Simulation summary

r2SCAN+rVV10 run on Fe4MnPd5 (space group P2/m), keeping the MnFe4Ni5 lattice finished: net magnetic moment μ = 1.63 Bohr magnetons per atom
SevenNet-0 (machine-learned potential) run on ceria (CeO2) (space group Fm-3m), -2% equibiaxial strain in (111) finished: E_strain = 7.193 meV atom⁻¹, mean biaxial stress (tension positive) = -4.396 GPa
GGA-PBE run on ordered AlAs0.5Sb0.5 (space group R3m), biaxially strained by +2% in the (11-20) plane, cell otherwise fixed (remark: without LO-TO splitting) finished: highest optical phonon frequency at Γ = 328 cm-1
TPSS run on Mn2FeCo (space group P4/mmm) finished: density of states at the Fermi level = 0.700 states/eV per atom, mean carrier speed at the Fermi energy = 2.900 10⁵ m/s, spin polarisation near the Fermi level = 81.11 %, max. atomic spin moment m_s = 2.437 μB
GGA-PBEsol run on ordered MnS0.8Se0.2 (space group R3m) finished: mean atomic volume = 21.4 Å3/atom
PET-OMAD-S (machine-learned potential) run on ordered In0.4Al0.6P0.6As0.4 (space group R3m), +2.4% equibiaxial strain in (0001) finished: E_strain = 11.81 meV atom⁻¹, mean biaxial stress (tension positive) = 3.266 GPa
PET-OMat-S (machine-learned potential) run on Ti3Co3Ge2Si (space group P-62m) (remark: without LO-TO splitting) finished: highest optical phonon frequency at Γ = 400 cm-1
PBEsol+D3 run on trigonal tellurium finished: softest optical mode frequency at q = 0 (negative if unstable) = 81.06 cm-1
GGA-PBE run on ordered SrZr0.5Ti0.5O3 (space group P4/mmm) finished: mean atomic volume = 13.4 Å3/atom
GGA-PBE run on platinum silicide (space group Pm-3m), at 12 GPa finished: calculated energy band gap = 0.00 eV [observed: PtSi (B31, Pnma) at ambient pressure: band gap = 0 eV (a metal, no gap)]
GGA-PBE run on Al2AsN (space group F-43m) finished: DOS near E_F (about ±0.4 eV) = 0.149 states/eV per atom
rev-vdW-DF2 run on Cd3In (space group Pm-3m) finished: softest optical mode frequency at q = 0 (negative if unstable) = 56.49 cm-1
GGA-PBE run on Mo3N7W4 (space group P-6m2), +1.2% equibiaxial strain in (11-20) finished: DOS near E_F (about ±0.4 eV) = 0.566 states/eV per atom
rigid-ion Morse (force field) run on rutile tin dioxide, -1% equibiaxial strain in (001) finished: mean atomic volume = 11.8 Å3/atom [observed: unstrained SnO2 (P42/mnm): volume = 11.92 Å³/atom (diffraction)]
DFT-LDA run on Sc2YN3 (space group P-3m1), -1% biaxial strain in the (0001) plane finished: calculated energy band gap = 0.00 eV
r2SCAN+D3(BJ)-ATM run on gamma-gallium selenide, +3% equibiaxial strain in (0001) finished: calculated energy band gap = 0.76 eV [observed: unstrained GaSe (R3m): band gap = 2.0 eV]
GGA-PBE run on FeGeNi (space group P6_3/mmc) (remark: not the ground state; doubtful: it includes the strain energy of another functional's geometry) finished: E_f = -0.13 eV atom⁻¹
HSE06@PBE run on ordered Hf0.5Zr0.5O2 (space group Pc), uniaxially strained by +0.75% along [001] finished: calculated direct gap E_g,dir = 5.777 eV
GGA-PBE run on Co3Ni3Pd2 (space group Pm), biaxially strained by +2% in the (001) plane, cell otherwise fixed finished: DOS near E_F (about ±0.2 eV) = 1.343 states/eV per atom, spin polarisation near the Fermi level = -77.08 %, max. atomic spin moment m_s = 1.892 μB, E_strain = 12.10 meV atom⁻¹, mean biaxial stress (tension positive) = 7.732 GPa
r²SCAN run on MnZnS2 (space group P-3m1), on the lattice of MnZnSe2 finished: max. atomic spin moment m_s = 4.456 μB
GGA-PBEsol run on SnGeTe2, sheet, +1% biaxial strain in its plane finished: average nearest-neighbor distance ⟨d_NN⟩ = 2.789 Å, separation of the outermost nuclei along the surface normal = 3.019 Å, min. Te–1NN distance = 2.716 Å, maximum first-shell Te–neighbour separation r_max = 3.219 Å
GGA-PBEsol run on Ni4PtSi5 (space group P4/mmm) finished: theoretical density = 8.097 g/cm^3, average nearest-neighbor distance ⟨d_NN⟩ = 2.456 Å, lattice parameter along the a axis = 2.826 Å, cell parameter along the c axis = 14.65 Å, mean radius of the first coordination shell around the silicon site = 2.549 Å
PET-MAD-S 1.6 (machine-learned potential) run on beta-AuTi3 (space group Pm-3n), -2% equibiaxial strain in (001) finished: mean atomic volume = 16.2 Å3/atom [observed: unstrained AuTi3 (Pm-3n): volume = 16.54 Å³/atom (diffraction)]
PBE+D3(BJ) run on aluminum chloride (space group C2/m), +2.4% equibiaxial strain in (001) finished: average electron effective mass = 0.54 m_e
GGA-PBEsol run on Al6Au5Pd (space group C2/m), keeping the PdNi5Al6 lattice finished: DOS near E_F (about ±0.4 eV) = 0.200 states/eV per atom
vdW-DF-cx run on LaLiOS (space group P4/nmm) finished: mean atomic volume = 17.4 Å3/atom
PBE+D3(BJ) run on ordered MoS1.5Se0.5 (space group P3m1), uniaxially strained by +0.5% along [11-20] (remark: without LO-TO splitting) finished: highest optical phonon frequency at Γ = 460 cm-1
GGA-PBE run on Cd3S2Se3TeZn3 (space group P31m) finished: theoretical density = 5.068 g/cm^3, average nearest-neighbor distance ⟨d_NN⟩ = 2.491 Å, lattice parameter along the a axis = 7.260 Å, cell parameter along the c axis = 6.906 Å, avg. NN distance at the Cd site (4 neighbors) = 2.638 Å
CHGNet 0.3.0+D3(BJ) (machine-learned potential) run on MgBe2P2 (space group P-3m1), -0.8% uniaxial strain along [11-20] finished: mean atomic volume = 13.7 Å3/atom
HSE run on HfMoSe5 (space group Pm), at 2.5 GPa finished: calculated energy band gap = 0.00 eV
DFT-LDA run on HfSnO4 (space group P4/mmm) finished: calculated energy band gap = 0.70 eV
GGA-PBE run on GaBAs2 (space group R3m) finished: theoretical density = 5.122 g/cm^3, average nearest-neighbor distance ⟨d_NN⟩ = 2.196 Å, lattice parameter along the a axis = 3.729 Å, cell parameter along the c axis = 18.60 Å, mean radius of the first coordination shell around the arsenic site = 2.260 Å